Calculated properties

Task: estimate the PET-OMAD-S (machine-learned potential) result for matlockite (PbFCl) [P4/nmm] (-2% biaxial strain in the (100) plane).
Answer: V/N 20 Å³ per atom
As measured, unstrained PbFCl (P4/nmm) has a volume of 20.32 Å³/atom (diffraction).

Task: estimate the rSCAN result for MgPbZn3S5 [R3m, No. 160].
Answer: electron effective mass m* 1.07 mₑ